HISS gives LiCuInAlSe4 in I-4 a reciprocal of the direction-averaged inverse hole effective mass of 0.663 m_e, a Voigt–Reuss–Hill shear modulus of 22.82 GPa, a modulus of elasticity (Hill average) of 59.55 GPa, a C11 of 67.75 GPa, a C12 of 39.01 GPa and a C13 of 42.41 GPa.
GGA-PBEsol predicts that BaAu in P63/mmc has a wavenumber of the lowest-lying optical phonon at the Brillouin zone centre (negative if imaginary) of 49.30 cm-1 and a 300 K lattice-scattering resistivity along c of 14.53 micro-ohm cm.
vdW-DF3-opt1 gives SrCaSi in P42/mmc (remark: doubtful: the gap is so narrow that the bands may be crossed or inverted) a calculated Eg (direct) of 0.062 eV.
vdW-DF gives hafnium disulfide in Pca21 (remark: without LO-TO splitting) a highest optical phonon frequency at Γ of 372 cm-1. Measurements on HfS2 (P-3m1) find a highest zone-centre phonon of 336 cm⁻¹ (single crystal, Raman scattering).
r²SCAN gives Li2CrO2 in P-3m1 (remark: not the ground state) a formation energy of -1.74 eV/atom.
LDA gives Pb3Ge2Sn in P3m1 (remark: doubtful: it relaxed to a cell whose proportions differ from the given one's by over 8%) a DOS within ~0.4 eV of EF of 0.263 states/eV per atom.
HSE12s+SOC gives LiAgO2 in Pmna (on the lattice of PdAgO2) a calculated Eg (direct) of 2.385 eV.
HSE06 predicts that La6AsP3Se2 in C2 (+2.4% biaxial strain in (100), no Poisson relaxation) has a calculated band gap Eg of 0.00 eV.